| Crystal | Space group | System | Theory | Remark | Result | measured |
|---|---|---|---|---|---|---|
| MgZnSn2O6 | R3 | at 6 GPa | rigid-ion Morse (force field) | - | atomic volume 10.9 A^3/atom | - |
| monoclinic LaVS4 | P2/m, monoclinic | on the lattice of LaVSe4 | rVV10 | - | electronic density of states near the Fermi level (within about 0.2 eV) 0.611 states/eV per atom; electron spin polarization in an energy window around E_F 90.20 %; largest single-site spin moment (m_max) 1.574 μ_B | - |
| tetragonal MgLuIn3Tl3 | P-4m2, tetragonal | -0.5% biaxial strain in the (001) plane | GGA-PBE | - | atomic volume 26.6 A^3/atom | - |
| hexagonal Mn2AsP2 | P63/mmc, hexagonal | - | LDA | - | electronic density of states near the Fermi level (within about 0.2 eV) 0.729 states/eV per atom | - |
| orthorhombic NbVO4 | Cmmm, orthorhombic | +0.75% uniaxial strain along [001] | GGA-PBEsol | - | atomic volume 10.8 A^3/atom | - |
| trigonal InB5N6 | P3m1, trigonal | - | r²SCAN+D3(BJ) | - | atomic volume 10.6 A^3/atom | - |
| TaC | P3m1 | - | GGA-PBEsol | - | atomic volume 13.6 A^3/atom | TaC (Fm-3m): volume = 11.04 Å³/atom (diffraction) |
| trigonal ordered GaSe0.75S0.25 | P3m1, trigonal | - | TPSS | doubtful: it includes the strain energy of another functional's geometry | formation energy from the elements -0.60 eV per atom | - |
| alpha-quartz GeO2 | P3221, trigonal | +1.5% biaxial strain in the (11-20) plane | PBE0@PBE | - | calculated E_g (direct) 5.839 eV | unstrained GeO2 (hexagonal, quartz type, P3121): band gap = 6.6 eV |
| CaF2-type CoSi2 | - | -2% biaxial strain in the (001) plane | RPBE | - | lowest optical phonon frequency at Γ (imaginary shown as negative) 311.9 1/cm | - |
| Y2TlGaO6 | R3 | - | GGA-PBEsol | doubtful | directionally averaged hole effective mass (harmonic mean) 2.087 m₀ | - |
| nitratine (NaNO3) | - | +1.5% biaxial strain in the (0001) plane, other dimensions held | GGA-PBEsol | - | avg. NN distance r_NN 1.495 Å; minimum distance from O to its nearest neighbors 1.262 Å; d_max from O to its first coordination shell 1.262 Å | - |
| tetragonal ordered SnS0.5Se0.5 | P4/mmm, tetragonal | - | GGA-PBEsol | - | atomic volume 26.1 A^3/atom | - |
| CuPbSTe | R3m | - | LDA | doubtful: it includes the strain energy of another functional's geometry | formation energy from the elements -0.09 eV per atom | - |
| SrZrCo4Ge4 | C2/m | - | PBE+D2 | - | electronic density of states near the Fermi level (within about 0.2 eV) 0.684 states/eV per atom | - |
| tetragonal Mn2Fe2PtNi5 | P4mm, tetragonal | +1% uniaxial strain along [001] | PET-OMat-S (machine-learned potential) | - | atomic volume 12.1 A^3/atom | - |
| trigonal NaCaLaCl6 | P312, trigonal | - | GGA-PBE | - | incompressibility 24 GPa | - |
| monoclinic MnFe2Ni3 | P2/m, monoclinic | -2.25% biaxial strain in the (001) plane | GGA-PBEsol | - | lattice parameter a 4.221 Å; b 2.407 Å; c 6.128 Å; calculated density 9.144 g/cc; avg. NN distance r_NN 2.407 Å; minimum distance from Mn to its nearest neighbors 2.407 Å | - |
| CdHgSe2 | P-4m2 | - | GGA-PBE | - | atomic volume 30.6 A^3/atom | - |
| trigonal InAlNSb | P3m1, trigonal | +4.5% shear strain between [11-20] and [1-100] | CHGNet 0.3.0 (machine-learned potential) | - | strain energy per atom 1.017 meV/atom; shearing stress 0.359 GPa | - |
| Sn3MgO4 | - | nanosheet, +1.5% biaxial strain in its plane | PBE+D3(BJ) | doubtful | E_vac − E_CBM 2.13 eV | - |
| Ce2BiO2 | I4/mmm | - | GGA-PBE | - | calculated band-gap energy 0.00 eV | - |
| monoclinic NbSi3C2Ge2 | Cm, monoclinic | - | PET-OMAD-S (machine-learned potential) | without LO-TO splitting | ω_max(Γ) 937 1/cm | - |
| monoclinic Co2PAs2Cl | P21, monoclinic | - | SevenNet-0 (machine-learned potential) | - | incompressibility 93 GPa | - |
| layered perovskite Li2La2Ti3O10 | - | at 12 GPa | r²SCAN+rVV10 | - | directionally averaged hole effective mass (harmonic mean) 1.295 m₀ | - |
| rhombohedral MgZn4S3Se2 | R3m, rhombohedral | -1.2% uniaxial strain along [1-100] | GGA-PBE | - | atomic volume 22.0 A^3/atom | - |
| tetragonal Sr2ZrTiO6 | P4/mmm, tetragonal | - | HSE06 | - | calculated band-gap energy 3.26 eV | - |
| Ge3SiO8 | Pmmm | - | r²SCAN+rVV10 | - | E − E(Immm ordering) 10.76 meV/atom | - |
| orthorhombic Fe9PtSn2 | Cmmm, orthorhombic | +1.2% uniaxial strain along [100] | GGA-PBEsol | - | net spin moment 1.77 μB per atom | - |
| cubic ordered Al0.25Ga0.75P | P-43m, cubic | on the lattice of AlIn3P4 | LDA | without LO-TO splitting | ω_max(Γ) 344 1/cm | - |
| NbNO | I41md | +2% uniaxial strain along [110] | GGA-PBEsol | - | atomic volume 13.0 A^3/atom | unstrained NbNO (P21/c): volume = 10.65 Å³/atom (diffraction) |
| monoclinic ordered Ga1.5Al0.5O3 | Cm, monoclinic | -1% uniaxial strain along [010] | LDA | - | electron effective mass 0.28 m₀ | - |